{"compound": "orthorhombic intermetallic TaIr", "space_group": "Pmma", "method": "r2SCAN meta-GGA", "computed band gap [eV]": 0.00}
{"compound": "rhombohedral TiSnF6 (titanium tin fluoride)", "space_group": "R-3", "method": "r²SCAN+U", "computed band gap [eV]": 2.84}
{"compound": "KNiP2O7", "space_group": "P21/c", "method": "r2SCAN meta-GGA", "computed band gap [eV]": 0.63}
{"compound": "tetragonal Sm5Co7BH9", "space_group": "P4/nmm", "method": "revTPSS", "remark": "4f levels left out", "computed band gap [eV]": 0.00}
{"compound": "cubic Sn3As8 (tin arsenide)", "space_group": "I213", "method": "HSE06 hybrid DFT", "computed band gap [eV]": 2.29}
{"compound": "triclinic CoSbO2(PO4)", "space_group": "P-1", "method": "r²SCAN+U+rVV10", "computed band gap [eV]": 1.33}
{"compound": "tetragonal SbF3 (antimony trifluoride)", "space_group": "P4/nmm", "system": "NM calculation", "method": "r²SCAN+rVV10", "computed band gap [eV]": 3.74, "experiment": "SbF3 (Ama2): optical gap 4.3 eV (UV-vis-NIR absorption edge)"}
{"compound": "Zn2MoO5", "space_group": "P21/c", "method": "r2SCAN meta-GGA", "computed band gap [eV]": 2.55}